Calculated properties

Formula	Space group	Case	Functional	Remark	Result	experimental value
Rh4PtAl5	P4/mmm	Vac_Rh^0 (site 1 of 2), 40-atom simulation cell, with respect to the elemental phases	DFT-HSE06	doubtful: it includes the strain energy of another functional's geometry	defect formation energy 2.73 eV	-
Heusler NbCo2Al	Fm-3m	-	r²SCAN+rVV10	-	near-Fermi-level density of states (DOS, window half-width ≈ 0.4 eV) 0.244 states/eV per atom; spin polarization around the Fermi energy 91.24 %; max. atomic spin moment m_s 1.180 Bohr magnetons	ordered moment = 0.67 μB (for Co)
Ag2Te2S	C2/m	-	vdW-DF2	doubtful: it includes the strain energy of another functional's geometry	heat of formation 0.08 eV atom⁻¹	-
Ru3CuAl2	P-3m1	-	DFT-PBEsol	-	bulk modulus K 227 GPa	-
D03 Fe3Ge	-	-	PBEsol+DMFT	-	largest lasting magnetic moment of any d shell in the paramagnetic regime 2.362 Bohr magnetons; maximum short-time (τ = 0) d-shell moment 2.615 Bohr magnetons	-
Ti6Ni2N	C2/m	(100) surface, 15.1 Å film	DFT-r2SCAN	-	E_vac − E_F 4.57 eV	-
ordered In0.8Al0.2P0.4As0.6	Imm2	Vac_P^0 (next to 4 In), 30-atom simulation cell, with respect to the elemental phases	DFT-r2SCAN	-	defect formation energy 2.96 eV	-
Ag2HfCl6	-	Pb substituting for Ag in a sheet, 1 in 8	DFT-HSE06	doubtful	calculated largest gap near E_F 3.758 eV; total spin magnetic moment of the cell 1 Bohr magnetons	-
alpha-V2O5	Pmmn	-	r²SCAN+D3(BJ)	-	volume per atom 12.4 A^3/atom	volume = 12.65 Å³/atom (diffraction)
Mg2ScSn3	Cmmm	(100) surface, 9.0 Å film	DFT-HSE06	-	calculated bandgap energy 0.00 eV	-
ordered W0.25Mo0.75P1.5Sb0.25As0.25	Cm	-	PET-OMAD-S (machine-learned potential)	-	volume per atom 15.5 A^3/atom	-
NbPdSi	Pnma	(010) surface, 5.6 Å film	DFT-r2SCAN	-	E_vac − E_F 4.46 eV	-
SrMgZnGa2	I-4m2	-	HSE12s	-	near-Fermi-level density of states (DOS, window half-width ≈ 0.2 eV) 0.355 states/eV per atom	-
Hg2Mo2O7	P-1	W_Mo (site 1 of 2), 1-in-8 replacement	DFT-r2SCAN	-	calculated largest gap near E_F 2.400 eV; calculated occupied-unoccupied gap 2.400 eV	-
Hf2VC3	P-3m1	(10-10) facet, thickness t = 8.2 Å	DFT-PBEsol	-	near-Fermi-level density of states (DOS, window half-width ≈ 0.2 eV) 0.481 states/eV per atom	-
Hf5ZrFeAs2	Amm2	-	DFT-r2SCAN	-	volume per atom 18.7 A^3/atom	-
NaBi2	Fd-3m	Pb substituting for Bi, 1 in 16	DFT-PBEsol	doubtful	energy of substitution 0.31 eV	-
B4PAsSb2	Pmm2	S substituting for As, 1 in 8	SOGGA	doubtful: it includes the strain energy of another functional's geometry	energy of substitution 0.77 eV	-
Ni6Cu7Al	Amm2	-	PET-OMat-S (machine-learned potential)	-	Voigt–Reuss–Hill shear modulus 60.48 GPa; Young's modulus (Voigt–Reuss–Hill average) 161.9 GPa; Poisson's ratio (Voigt–Reuss–Hill average) 0.338	-
MgZnSi2As4	Ama2	-	DFT-r2SCAN	-	heat of formation -0.25 eV atom⁻¹	-
TaMo	P4mm	Vac_Mo^0 (next to 9 Mo and 5 Ta), supercell of 24 atoms, under tantalum-rich conditions	r²SCAN+SOC	doubtful: it includes the strain energy of another functional's geometry	defect formation energy 3.81 eV	-
Hf3TaNi2	Fmm2	(110) facet, thickness t = 4.4 Å	r²SCAN+rVV10	-	near-Fermi-level density of states (DOS, window half-width ≈ 0.2 eV) 1.276 states/eV per atom	-
Mg14MnBi	P-6m2	-	PBEsol+DMFT	-	largest lasting magnetic moment of any d shell in the paramagnetic regime 3.441 Bohr magnetons; maximum short-time (τ = 0) d-shell moment 3.549 Bohr magnetons	-
Ba2Sr2Bi2S	I4/mmm	-	PET-OMat-S (machine-learned potential)	-	heat of formation -1.25 eV atom⁻¹	-